DFT results

| crystal | space group | method | result | expt. |
|---|---|---|---|---|
| Cs2MgI4 | Fd-3m | DFT-HSE06 | computed lowest direct bandgap 4.25 eV | - |
| Sr2CuO2I | R-3m | DFT-HSE06 | computed lowest direct bandgap 4.10 eV | - |
| Tl2Ag2ZrSe4 | C2/m | DFT-HSE06 | computed lowest direct bandgap 1.01 eV | - |
| (SeCl3)(SO3Cl) | P-1 | r2SCAN+D4 | computed lowest direct bandgap 3.27 eV | - |
| Li3SbS3 (lithium thioantimonite) | R3c | DFT-HSE06 | computed lowest direct bandgap 3.37 eV | - |
| NaAsS2 | P21/c | DFT-PBE | computed lowest direct bandgap 1.56 eV | band gap 2.23 eV |
| W3O4Cl8 | P1 | DFT-HSE06 | computed lowest direct bandgap 1.39 eV | - |
| LuCrO4 | I41/a | DFT-HSE06 | computed lowest direct bandgap 2.64 eV | - |
| BaSrHg2O4 | P-3m1 | DFT-HSE06 | computed lowest direct bandgap 4.06 eV | - |
| LiI | P3m1 | DFT-HSE06 | computed lowest direct bandgap 4.24 eV; D_calc 3.41 g/cm^3; E_hull (compound itself excluded from the hull) 99 meV per atom | LiI (Fm-3m): density 4.06 g/cm³ (activated scintillator); LiI (rock salt, Fm-3m): band gap 6.1 eV (mostly low-temperature values) |
| KHAs2O6 | C2 | DFT-HSE06 | computed lowest direct bandgap 5.30 eV; D_calc 2.48 g/cm^3 | - |
| SrZnOTe | P63mc | DFT-HSE06 | computed lowest direct bandgap 2.81 eV; D_calc 5.21 g/cm^3; E_hull (compound itself excluded from the hull) 9 meV per atom | - |
| In4SbAs3 | P-43m | DFT-HSE06 | computed lowest direct bandgap 0.21 eV | - |
| KLa4BiSe8 | I-4 | DFT-HSE06 | computed lowest direct bandgap 2.31 eV | - |
| KTlI2 | I4/mmm | DFT-HSE06 | computed lowest direct bandgap 3.75 eV | - |
| AgBiSe2 (silver bismuth selenide) | P-3m1 | HSEsol | computed lowest direct bandgap 1.31 eV; D_calc 8.12 g/cm^3; E_hull (compound itself excluded from the hull) 22 meV per atom | AgBiSe2 (room-temperature phase, hexagonal, P-3m1): density 7.94 g/cm³ (298 K, X-ray) |
| Cs2U3Ti2O13 | R-3m | r2SCAN+U | computed lowest direct bandgap 1.76 eV | - |
| RbCaSb | P4/nmm | DFT-HSE06 | computed lowest direct bandgap 2.27 eV; D_calc 3.32 g/cm^3; E_hull (compound itself excluded from the hull) -94 meV per atom | - |
| Lu2ThWO8 | I-4 | DFT-HSE06 | computed lowest direct bandgap 4.39 eV | - |
| ScNbO4 (scandium niobate) | Pc | DFT-r2SCAN | computed lowest direct bandgap 3.37 eV | ScNbO4 (monoclinic wolframite-type, P2/c): band gap 4.8 eV (powder, UV-vis diffuse reflectance) |
| BaCO3·H2O | P21/m | DFT-HSE06 | computed lowest direct bandgap 6.43 eV | - |
| KAg2PS4 | I-42m | DFT-PBE | computed lowest direct bandgap 2.01 eV | - |
| LaCuS2 | P21/c | DFT-r2SCAN | computed lowest direct bandgap 1.53 eV | - |
| Mn3Ga4Si3N10 | P1 | DFT-r2SCAN | computed lowest direct bandgap 1.76 eV | - |